First-principles data

InGa₃Se₂S₂ [No. 156], P = 3 GPa by PBE+D3(BJ) (remark: without LO-TO splitting) → top optical phonon 336 cm-1
MgGeO₃ [No. 12] by rigid-ion Morse (force field) (remark: without LO-TO splitting) → top optical phonon 886 cm-1; vs measured: MgGeO3 (R-3): highest zone-centre phonon 722 cm⁻¹ (powder, Raman and infrared spectroscopy)
platinum cobalt silicide PtCoSi [No. 216] by SevenNet-l3i5 (machine-learned potential) (remark: without LO-TO splitting) → top optical phonon 311 cm-1
TiSi [Cmmm] by DFT (PBE) (remark: without LO-TO splitting) → top optical phonon 352 cm-1
intermetallic TaMoCo₆ [No. 123] by EAM (force field) (remark: without LO-TO splitting) → top optical phonon 290 cm-1
rock-salt TiN [Fm-3m], -3% uniaxial strain along [001] by GFN1-xTB (tight binding) (remark: without LO-TO splitting) → top optical phonon 366 cm-1
Sn3SSe2 [Immm] by rev-vdW-DF2 (remark: without LO-TO splitting) → top optical phonon 168 cm-1
yttrium lutetium aluminum oxide YLuAl₂O₆ [No. 164] by MACE-MPA-0 (machine-learned potential) (remark: without LO-TO splitting) → top optical phonon 824 cm-1
Ge₃N₄ [No. 220], at the lattice parameters of Zr₃N₄ by MACE-MPA-0 (machine-learned potential) (remark: without LO-TO splitting) → top optical phonon 850 cm-1; vs measured: unstrained Ge3N4 (Fd-3m): highest zone-centre phonon 856 cm⁻¹ (powder, Raman spectroscopy)
Sc₂Mn₂N₃Cl₃ [No. 187] by PET-OMat-S (machine-learned potential) (remark: without LO-TO splitting) → top optical phonon 567 cm-1
ScInO2Se [P2/m] by MACE-MPA-0 (machine-learned potential) (remark: without LO-TO splitting) → top optical phonon 583 cm-1
infinite-layer CaCuO₂ by DFT (PBE) (remark: without LO-TO splitting) → top optical phonon 577 cm-1; vs measured: CaCuO2 (infinite-layer, P4/mmm): highest zone-centre phonon 573 cm⁻¹ (film, 300 K, infrared reflectivity)
wurtzite GaP [P63mc] by DFT (PBE) (remark: without LO-TO splitting) → top optical phonon 354 cm-1; vs measured: GaP (F-43m): highest zone-centre phonon 364.2 cm⁻¹ (far-infrared ellipsometry)
ordered Ta₀.₄Nb₀.₆C [No. 166] by PET-OMAD-S (machine-learned potential) (remark: without LO-TO splitting) → top optical phonon 672 cm-1
ordered In₀.₇₅Ga₀.₂₅N [No. 6], shear strain of +3.6% between the [010] and [100] directions by CHGNet 0.3.0 (machine-learned potential) (remark: without LO-TO splitting) → top optical phonon 518 cm-1
indium scandium oxide InSc₃O₆ [No. 146] by SevenNet-0 (machine-learned potential) (remark: without LO-TO splitting) → top optical phonon 612 cm-1